DFT-r2SCAN run on Al3Ru5 (Cmmm) finished: density of states within about 0.4 eV of the Fermi level = 0.585 states/eV per atom, largest spin moment on one atom = 1.517 μB
DFT (LDA) run on TaSe2 (P-6m2), (0001) in-plane biaxial strain of +4.5% finished: density of states within about 0.4 eV of the Fermi level = 0.737 states/eV per atom
DFT-PBEsol run on Al3PdMn2 (P4/mmm), alternating spin-up and spin-down (110) planes finished: density of states within about 0.4 eV of the Fermi level = 0.687 states/eV per atom, largest spin moment on one atom = 2.222 μB, energy relative to the ferromagnetic start = 138.3 meV per Mn atom
optPBE-vdW run on Fe2CoPd9 (P4/mmm), +2.25% shear strain between [001] and [100] finished: density of states within about 0.4 eV of the Fermi level = 1.138 states/eV per atom, spin polarisation near the Fermi level = -53.31 %, largest spin moment on one atom = 3.194 μB
BEEF-vdW run on Ir5Fe3 (P2/m) finished: density of states within about 0.4 eV of the Fermi level = 0.988 states/eV per atom, largest spin moment on one atom = 2.355 μB
optB88-vdW run on Hg4Pd4La3 (Immm) finished: density of states within about 0.4 eV of the Fermi level = 0.554 states/eV per atom
DFT-PBEsol run on Y6Ag4AlGa (C2/m), +2.4% biaxial strain in the (010) plane finished: density of states within about 0.4 eV of the Fermi level = 0.842 states/eV per atom, energy relative to the unstrained cell = 9.069 meV/atom, mean in-plane stress, positive in tension = 2.498 GPa
DFT-r2SCAN run on In4Fe3 (C2/m), P = 8 GPa finished: density of states within about 0.4 eV of the Fermi level = 0.569 states/eV per atom, largest spin moment on one atom = 2.434 μB
optB86b-vdW run on Hf8Ru3Zn (P4/mmm) finished: density of states within about 0.4 eV of the Fermi level = 0.829 states/eV per atom
DFT-r2SCAN run on FeGe2 (P4/mmm), ferromagnetically ordered finished: density of states within about 0.4 eV of the Fermi level = 0.398 states/eV per atom, spin polarisation near the Fermi level = -24.15 %, largest spin moment on one atom = 1.977 μB; vs measured: FeGe2 (tetragonal Al2Cu type, I4/mcm): ordered moment 1.2 μB (for Fe)
BEEF-vdW run on NbSn2TiSe8 (P3m1) finished: density of states within about 0.4 eV of the Fermi level = 0.352 states/eV per atom
GAM run on VPbO2H (P4/mmm) finished: density of states within about 0.4 eV of the Fermi level = 0.510 states/eV per atom, largest spin moment on one atom = 1.697 μB